Calculated properties

At the r²SCAN level, the point defect Y_La in CaLaP2Pd5 (P4/mmm, No. 123) (1 of 4 replaced) shows a density of states within about 0.4 eV of the Fermi level of 0.228 states/eV per atom.

According to GGA-PBEsol, the neutral point defect Rh_Zn in NbPtRhZn (I-4m2, No. 119) (supercell of 32 atoms) has a density of states within about 0.4 eV of the Fermi level of 0.466 states/eV per atom.

According to HSE06, Pt substituting for Co (next to 4 Al, 4 Co and 4 Ta) in Ta2Co3Al3 (P-4m2) (1 in 12) (remark: doubtful: the cell isn't fully relaxed) has a density of states within about 0.4 eV of the Fermi level of 0.298 states/eV per atom, a spin polarisation near the Fermi level of -4.58 %, a net spin moment of the cell of 24.41 μB and a largest spin moment on one atom of 2.274 μB.

According to LDA, a neutral Ge-on-Sn antisite (site 1 of 4) in Sn2Ge3 (Cm) (30-atom cell) has a density of states within about 0.4 eV of the Fermi level of 0.069 states/eV per atom.

At the HSEsol level, Ca2InPd (P4/mmm, No. 123) shows a density of states within about 0.4 eV of the Fermi level of 0.431 states/eV per atom.

According to GGA-PBEsol, Co3Fe2Pt (P-3m1, No. 164) has a density of states within about 0.4 eV of the Fermi level of 0.951 states/eV per atom, a spin polarisation near the Fermi level of -36.06 % and a largest spin moment on one atom of 2.697 μB.

According to r2SCAN+SOC, the neutral point defect Pd_Rh in In2PdRh (P4/mmm, No. 123) (supercell of 32 atoms) has a density of states within about 0.4 eV of the Fermi level of 0.426 states/eV per atom.

At the LDA level, a neutral Al-on-Ir antisite in IrCoNi2Al4 (I4mm) (32-atom cell) shows a density of states within about 0.4 eV of the Fermi level of 0.474 states/eV per atom.

According to HSE06, the point defect Mo_Hf in HfNb2P (Cmcm, No. 63) (1 of 6 replaced) has a density of states within about 0.4 eV of the Fermi level of 0.319 states/eV per atom.

At the r²SCAN level, Sr4Pt3Ga (Pmm2) shows a density of states within about 0.4 eV of the Fermi level of 0.393 states/eV per atom.

According to HSE06+D3(BJ), the point defect Ti_Hf (10-fold site) in Hf3Te2 (I4/mmm, No. 139) (doped with 3.7% titanium) has a density of states within about 0.4 eV of the Fermi level of 0.382 states/eV per atom.

According to r²SCAN, the neutral point defect Va_O (site 1 of 3) in LaMn2O7Sr2 (I4/mmm, No. 139) (supercell of 48 atoms) has a density of states within about 0.4 eV of the Fermi level of 0.104 states/eV per atom, a spin polarisation near the Fermi level of 99.79 %, a net spin moment of the cell of 30 μB and a largest spin moment on one atom of 3.356 μB.

At the GGA-PBEsol level, the point defect Fe_Ag in Ag3Pt (Pm-3m, No. 221) (doped with 16.7% iron) shows a density of states within about 0.4 eV of the Fermi level of 0.575 states/eV per atom, a spin polarisation near the Fermi level of -55.27 %, a net spin moment of the cell of 3.746 μB and a largest spin moment on one atom of 3.237 μB.

Measurements on Pd2Si2U (I4/mmm) find an ordered moment of 1.96 μB (powder, for U, 4.2 K, neutron diffraction). According to BEEF-vdW, Pd2Si2U (Fmmm, No. 69) has a density of states within about 0.4 eV of the Fermi level of 1.333 states/eV per atom and a largest spin moment on one atom of 2.145 μB.

At the GGA-PBEsol level, the neutral point defect Va_Al (site 1 of 3) in Al5FeMn4 (P4/mmm, No. 123) (supercell of 40 atoms) (remark: doubtful) shows a density of states within about 0.4 eV of the Fermi level of 0.804 states/eV per atom, a spin polarisation near the Fermi level of -11.59 %, a net spin moment of the cell of 35.28 μB and a largest spin moment on one atom of 2.467 μB.

At the r²SCAN level, Ba4FeGaSe2 (Pm, No. 6) shows a density of states within about 0.4 eV of the Fermi level of 0.556 states/eV per atom, a spin polarisation near the Fermi level of 6.60 %, a largest spin moment on one atom of 3.009 μB and an energy of mixing from Ba2GaSe and Ba2FeSe in the Cmcm structure of -18.11 meV/atom.

According to HSE06, the neutral point defect Ca_i in Ca2GaPt4Sn3 (P-4m2, No. 115) (supercell of 30 atoms) has a density of states within about 0.4 eV of the Fermi level of 0.328 states/eV per atom.

At the MS-PBEl level, Ag substituting for Rh in TiRh2Al8 (Immm) (1 in 6) shows a density of states within about 0.4 eV of the Fermi level of 0.281 states/eV per atom.

At the HSE12s level, S8Se2TaW4 (P1, No. 1) (remark: doubtful: the average over energy may be far from the value at the Fermi level itself, and can even change the other way) shows a density of states within about 0.4 eV of the Fermi level of 0.185 states/eV per atom.

At the OFR2 level, the point defect Ge_Si (5-fold site) in Ir4La2Si3V (P-4m2, No. 115) (1 of 9 replaced) shows a density of states within about 0.4 eV of the Fermi level of 0.656 states/eV per atom, a spin polarisation near the Fermi level of -5.24 % and a largest spin moment on one atom of 0.657 μB.

At the GGA-PBEsol level, a neutral Ni vacancy in ScNiGa5 (P4/mmm) (28-atom cell) shows a density of states within about 0.4 eV of the Fermi level of 0.366 states/eV per atom.

According to GGA-PBEsol, a neutral Al vacancy in Fe4AlSi3 (P4/mmm) (32-atom cell) has a density of states within about 0.4 eV of the Fermi level of 0.742 states/eV per atom.

At the LDA level, the neutral point defect Va_Ti (site 4 of 4) in NbSi8Ti6Zr (P2/m, No. 10) (supercell of 32 atoms) shows a density of states within about 0.4 eV of the Fermi level of 0.637 states/eV per atom.

According to LDA, NiPtSi8Ti6 (Pm, No. 6) has a density of states within about 0.4 eV of the Fermi level of 0.610 states/eV per atom.